Computed values

At the r2SCAN level, lithium hexafluorobismuthate (R-3) (remark: without LO-TO splitting) shows a highest Γ-point phonon frequency of 559 cm-1. According to r2SCAN, Lu2Si2O7 (C2/m) (remark: without LO-TO splitting) has a highest Γ-point phonon frequency of 1106 cm-1. According to r2SCAN+D4, LiICl4 (P-1) (remark: without LO-TO splitting) has a highest Γ-point phonon frequency of 357 cm-1. At the r2SCAN level, Te7O12F4 (P1) (remark: without LO-TO splitting) shows a highest Γ-point phonon frequency of 797 cm-1. According to r2SCAN, double perovskite Sr2DyNbO6 (remark: without LO-TO splitting) has a highest Γ-point phonon frequency of 785 cm-1. According to r2SCAN, Rb7CaLu6F27 (R3) (remark: without LO-TO splitting) has a highest Γ-point phonon frequency of 518 cm-1. At the r2SCAN level, Lu2(CN2)3 (C2/m) (remark: without LO-TO splitting) shows a highest Γ-point phonon frequency of 2092 cm-1. Experimentally, Lu2(CN2)3 (R-3c) has a highest zone-centre phonon of 2080 cm⁻¹ (infrared). At the r2SCAN+rVV10 level, wurtzite-stannite Cu2CdGeS4 (Pmn21) (remark: without LO-TO splitting) shows a highest Γ-point phonon frequency of 394 cm-1. As measured, it has a highest zone-centre phonon of 388 cm⁻¹ (powder, 295 K, micro-Raman). At the r2SCAN level, wurtzite-derived beryllium silicon nitride (remark: without LO-TO splitting) shows a highest Γ-point phonon frequency of 953 cm-1. At the r2SCAN level, ScAlCO (R-3m) (remark: without LO-TO splitting) shows a highest Γ-point phonon frequency of 757 cm-1. According to r2SCAN+rVV10, KCu3Se2 (P-3m1) (remark: without LO-TO splitting) has a highest Γ-point phonon frequency of 343 cm-1. At the r2SCAN level, LuBeF5 (C2/c) (remark: without LO-TO splitting) shows a highest Γ-point phonon frequency of 870 cm-1. According to PBEsol, Li2Be2O3 (C2/m) (remark: without LO-TO splitting) has a highest Γ-point phonon frequency of 889 cm-1. According to r2SCAN, RbBe2F5 (C2) (remark: without LO-TO splitting) has a highest Γ-point phonon frequency of 969 cm-1. According to r2SCAN, sodium aluminum molybdate (P-3m1) (remark: without LO-TO splitting) has a highest Γ-point phonon frequency of 1012 cm-1. According to r2SCAN+D4, Ti2O3(CNO)2 (P-1) (remark: without LO-TO splitting) has a highest Γ-point phonon frequency of 2263 cm-1.